1. IrGe4 (space group P3121), Ge-site In (site 2 of 3), 1 in 24: PBEsol energy of substitution 0.5 eV
2. Ta10W(0 0 1) slab (space group C2/m), 18.5 Å film: PET-OMat-S (machine-learned potential) surface formation energy 2.6 J/m^2
3. Cd5Zn5S8Se2 (space group Cm), neutral Zn vacancy (site 4 of 5), 40-atom cell, from the pure elements: PBEsol (remark: doubtful) energy of formation 3.5 eV
4. SrNb2O6 (space group P-31m): PBEsol volume per atom 14 Å3/atom [experimental value: SrNb2O6 (P21/c): volume 13.18 Å³/atom (diffraction)]
5. Hf2Se3(0 1 0) slab (space group P21/m), 7.3 Å film: r2SCAN mean density of states in a window of roughly ±0.2 eV centred on EF 0.348 states/eV per atom
6. ZrTaNi4Si4 (space group Cmmm): PET-OMat-S (machine-learned potential) ΔHf -0.7 eV per atom
7. PrGeSi(1 1 0) slab (space group Imma), 4.3 Å film: PET-OMat-S (machine-learned potential) surface formation energy 0.8 J/m^2
8. KBr3 (space group R-3m): LDA (remark: doubtful: it includes the strain energy of another functional's geometry) ΔHf -1.1 eV per atom
9. BaAuZnGa2(1 0 0) slab (space group I-4m2), 4.6 Å film: r2SCAN average nearest-neighbour interatomic distance 2.753 angstrom, slab thickness d between the centres of the outermost atoms 2.574 angstrom, minimum distance between any two atoms 2.580 angstrom
10. Sc2GeN (space group R-3m), neutral Ge-on-N antisite defect, 28-atom cell, from the pure elements: PET-OMat-S (machine-learned potential) energy of formation 4.9 eV
11. Sc2PbZrO6 (space group R3), neutral vacant Zr site, 70-atom cell, from the pure elements: r2SCAN+rVV10 (remark: doubtful: it includes the strain energy of another functional's geometry) energy of formation 12.7 eV
12. K2CuVSe4(1 0 0) slab (space group Fddd), 6.9 Å film: r2SCAN+rVV10 (remark: doubtful: the run may have ended in a false, metastable or unconverged electronic or spin state) work function φ 4.1 eV